chalcopyrite CuBSe<sub>2</sub> | r2SCAN | formation energy -0.19 eV/atom
hexagonal Co3 N1 (space group No. 182), +1.5% [0001] uniaxial strain | LDA | density of states within about 0.2 eV of the Fermi level 1.333 states/eV per atom | spin polarisation near the Fermi level -39.03 % | largest spin moment on one atom 0.770 μB
tetragonal Bi1 Ca1 Zn1 (space group No. 139) | optB86b-vdW | formation energy -0.43 eV/atom
trigonal Cu9 Li2 Pd1 (space group No. 164) | r2SCAN | longitudinal speed of sound in a polycrystal 4.798 km/s | transverse speed of sound in a polycrystal 2.341 km/s | elastic Debye temperature 343.0 K
cubic Nb1 Rh1 Ta1 Ti1 (space group No. 216) | PET-OMAD-S (machine-learned potential) | longitudinal speed of sound in a polycrystal 4.973 km/s | transverse speed of sound in a polycrystal 2.499 km/s | elastic Debye temperature 332.2 K
tetragonal Ag2 Ga2 Hf1 Ir2 Ti1 (space group No. 115), using the HfTiIr<sub>2</sub>Cu<sub>2</sub>Ga<sub>2</sub> cell parameters | r2SCAN | density of states within about 0.2 eV of the Fermi level 0.607 states/eV per atom
3R graphite (C), pressure: 3 GPa | optB88-vdW | volume 8.3 Å³/atom; vs lab value: C (R-3m) at ambient pressure: volume = 8.74 Å³/atom (diffraction)
orthorhombic Au1 In3 Ni2 (space group No. 65) | HSE06 | density of states within about 0.2 eV of the Fermi level 0.373 states/eV per atom
rhombohedral Ge1 Rh3 Y2 (space group No. 166) | r2SCAN+SOC | volume 17.7 Å³/atom
rhombohedral Ba1 Cs1 F3 (space group No. 161) | HSE06 | volume 25.3 Å³/atom
trigonal Hg5 S4 Te1 (space group No. 156) | r2SCAN | lattice constant a 4.278 Å | lattice constant c 35.10 Å | density 7.515 g/cm³ | mean distance to the nearest neighbour 2.592 Å
InAlPAs (space group R3m), +2% biaxial strain in the (0001) plane | PET-OMat-S (machine-learned potential) | volume 25.7 Å³/atom